First-principles data

[DFT-PBEsol] ordered NiGe₀.₅Si₀.₅ (P2₁, #4), -2% biaxial strain in the (001) plane: longest distance from Si to its first shell of neighbours = 2.963 Å, strain normal to the (001) plane = 3.402 %
[HSE06@PBE] GeSi₂N₄ (Cc, #9), -1.5% biaxial strain in the (001) plane: theoretical smallest direct gap = 5.229 eV
[PBE0@PBE] LaLuO₂S (P3m1, #156), +0.75% biaxial strain in the (0001) plane: theoretical smallest direct gap = 4.987 eV
[vdW-DF] Cd₃S₂Te (P3m1, #156) (remark: without LO-TO splitting): highest zone-center phonon frequency = 264 cm⁻¹
[r2SCAN+rVV10] aluminum nitride (P-6m2, #187), started as WC type: volume = 8.8 Å³ per atom [experiment: AlN (P63mc): volume 10.43 Å³/atom (diffraction)]
[DFT (LDA)] WNbSe₂Te₂ (P3m1, #156), -0.8% biaxial strain in the (0001) plane (remark: doubtful): density of states within about 0.4 eV of the Fermi level = 0.495 states/eV per atom
[WC] CdHg3S4 (P3m1) (remark: doubtful: it includes the strain energy of another functional's geometry): formation energy = -0.28 eV per atom
[DFT (r2SCAN)] dititanium carbide (Fd-3m, #227), -1.5% biaxial strain in the (001) plane: density = 4.514 g/cm³, mean distance to the nearest neighbour = 2.093 Å, shortest distance from C to its first shell of neighbours = 2.093 Å, longest distance from C to its first shell of neighbours = 2.116 Å, strain normal to the (001) plane = 1.775 %
[PET-OMat-S (machine-learned potential)] RuCoPdSi₆ (I4mm, #107), +1.2% biaxial strain in the (110) plane: volume = 14.8 Å³ per atom
[DFT-PBE] LiAuTa₂O₆ (R3, #146), on the lattice of LiAgTa2O6: mean electron effective mass = 0.77 electron masses
[DFT (r2SCAN)] CaCo₂Se₄ (Fd-3m, #227): formation energy = -0.65 eV per atom
[DFT-PBE] CdZn₂Se₃ (P3m1, #156): volume = 25.5 Å³ per atom
[DFT (LDA)] Pd3Co2NiSi3 (Pm) (remark: doubtful: the run may have ended in a false, metastable or unconverged electronic or spin state): spin polarisation near the Fermi level = -3.90 %, largest spin moment on one atom = 0.093 μB
[MACE-MPA-0 (machine-learned potential)] lanthanum metaborate (C2, #5): volume = 12.3 Å³ per atom [experiment: LaB3O6 (C2/c): volume 10.53 Å³/atom (diffraction)]
[DFT (r2SCAN)] ThInTe (P4/nmm, #129), on the lattice of ThBiTe: bulk modulus = 53 GPa
[PBE0] tungsten dinitride (P6₃/mmc, #194): theoretical smallest direct gap = 2.855 eV
[WC] ε-FeSi (P213), -1% biaxial strain in the (111) plane (remark: doubtful: the gap is so narrow that the bands may be crossed or inverted): theoretical band gap = 0.12 eV [experiment: unstrained FeSi (ε, B20, P213): band gap 0.06 eV]
[MACE-MPA-0 (machine-learned potential)] Fe₂PtNi (Cmmm, #65), +3% biaxial strain in the (010) plane: energy relative to the unstrained cell = 14.63 meV/atom, mean in-plane stress, positive in tension = 5.889 GPa
[MACE-MPA-0 (machine-learned potential)] RhIr₃O₈ (Cmmm, #65): formation energy = -0.95 eV per atom
[PET-OMAD-S (machine-learned potential)] rock-salt bismuth monoselenide (remark: doubtful: it includes the strain energy of another functional's geometry): formation energy = -0.20 eV per atom [experiment: BiSe (P-3m1): formation enthalpy -46.1 kJ/mol (298.15 K)]
[DFT-PBEsol] ordered Sn₀.₅Ge₀.₅O₂ (P-42₁m, #113): volume = 10.8 Å³ per atom
[r2SCAN+D3(BJ)] GaAl₆N₇ (R3m, #160): hole mass (harmonic mean over directions) = 0.730 m_e
[DFT (LDA)] Nb₄CN₃ (Cmmm, #65): formation energy = -1.39 eV per atom
[DFT-PBEsol] Sr₂FeVO₆ (P4/mmm, #123), at 8 GPa: lattice constant a = 3.765 Å, lattice constant c = 7.473 Å, density = 5.925 g/cm³, mean distance to the nearest neighbour = 2.012 Å, shortest distance from O to its first shell of neighbours = 1.833 Å, longest distance from O to its first shell of neighbours = 1.904 Å
[optB86b-vdW] ordered PbS₀.₅Se₀.₅ (P4/nmm, #129) (remark: doubtful: it includes the strain energy of another functional's geometry): formation energy = -0.61 eV per atom
[optB88-vdW] In₂GaAs₃ (P3m1, #156) (remark: doubtful: it includes the strain energy of another functional's geometry): formation energy = -0.19 eV per atom
[DFT-PBE] NbInS2 (P-6m2): lowest optical phonon at the zone centre (negative if imaginary) = 20.72 cm⁻¹
[LAK] InB4P5 (Cm) (remark: doubtful: it includes the strain energy of another functional's geometry): formation energy = -0.20 eV per atom
[PBE0@PBE] wurtzite ZnSe (P63mc): theoretical band gap = 3.12 eV [experiment: band gap 2.8 eV (wurtzite, 0 K, direct)]
[DFT (r2SCAN)] Sn₂GeC (P-4m2, #115), +2% biaxial strain in the (001) plane, other dimensions held: density of states within about 0.2 eV of the Fermi level = 0.094 states/eV per atom, energy relative to the unstrained cell = 9.192 meV/atom, mean in-plane stress, positive in tension = 3.364 GPa
[DFT-PBEsol] lithium niobate (P4/mbm, #127): volume = 11.2 Å³ per atom [experiment: LiNbO3 (R3c): volume 10.62 Å³/atom (293 K, diffraction)]
[PET-MAD-S 1.6 (machine-learned potential)] CoNiSi₂ (Pmn2₁, #31), +2% biaxial strain in the (001) plane: energy relative to the unstrained cell = 8.544 meV/atom, mean in-plane stress, positive in tension = 5.666 GPa